Computed values

Calculations on HfTl₂Se₃ (P2₁/m, No. 11) (at T = 300 K) with r²SCAN+rVV10 yield a grain-interior phonon thermal conductivity parallel to a at 100 nm grain size of 0.43 W m⁻¹ K⁻¹, a single-grain lattice thermal conductivity κl (b axis, 100 nm grain) of 0.96 W m⁻¹ K⁻¹ and a lattice thermal conductivity along the c axis within a single 100 nm grain of 0.37 W m⁻¹ K⁻¹.
Calculations on infinite-layer CuCaO₂ with PBEsol+U (remark: without LO-TO splitting) yield a highest Γ-point phonon frequency of 601 cm-1. As measured, CuCaO2 (infinite-layer, P4/mmm) has a highest zone-centre phonon of 573 cm⁻¹ (film, 300 K, infrared reflectivity).
With DFT-r2SCAN, we obtain for RuGaSbO₆ (P4₂nm, No. 102) a F_vib(50 K) of 76 meV atom⁻¹, a F_vib(100 K) of 75 meV atom⁻¹, a F_vib(200 K) of 69 meV atom⁻¹, a F_vib(298 K) of 56 meV atom⁻¹, a F_vib(600 K) of -18 meV atom⁻¹ and a F_vib(1000 K) of -170 meV atom⁻¹.
With r²SCAN+rVV10, we obtain for SbSeI (Pnma, No. 62) a phonon cut-off frequency ν_max of 223 cm-1, a highest zone-centre LO frequency of 223 cm-1, a first moment of the normalized phonon density of states of 105 cm-1, a TD derived from the average phonon frequency of 201 K, a width of the widest forbidden frequency range between phonon bands of 19 cm-1 and a vibrational zero-point energy of 19.5 meV atom⁻¹.
Calculations on conduction electrons in SnPdSe₄ (C2/m, No. 12) with HSE06 + SOC yield a maximum S²σ/τ at 300 K of 24 ×10¹⁰ W/(m K² s), a maximum S²σ/τ at 600 K of 64 ×10¹⁰ W/(m K² s) and a maximum S²σ/τ at 900 K of 91 ×10¹⁰ W/(m K² s).
Calculations on SrPdSe₂O₆ (C2/c, No. 15) (at T = 600 K) with DFT-r2SCAN yield a κ_lat of 1.4 W m⁻¹ K⁻¹, an isotope-pure lattice thermal conductivity (LTC) of 1.4 W m⁻¹ K⁻¹, a lattice thermal conductivity at a grain size of 100 nm of 1.3 W m⁻¹ K⁻¹, a lattice thermal diffusivity αL of 0.57 mm²/s, an isochoric heat capacity per unit volume of 2.41 MJ/(m³ K) and an anharmonic phonon line width in % of frequency (heat-capacity-weighted average) of 5.7.
With r²SCAN+U and HSE06, we obtain for FeNiBaF₇ (Cc, No. 9) (remark: signs depend on the cell's orientation) a piezoelectric strain tensor component d31 of 2.0 pC/N, a piezoelectric strain tensor component d32 of -1.0 pC/N, a piezoelectric strain tensor component d33 of -2.3 pC/N and a piezoelectric strain tensor component d35 of -0.3 pC/N.
With HSE06 + SOC, we obtain for conduction electrons in InMgY (P6̄2m, No. 189) a maximum S²σ/τ at 300 K of 2.0 ×10¹⁰ W/(m K² s), a maximum S²σ/τ at 600 K of 7.6 ×10¹⁰ W/(m K² s) and a maximum S²σ/τ at 900 K of 13 ×10¹⁰ W/(m K² s).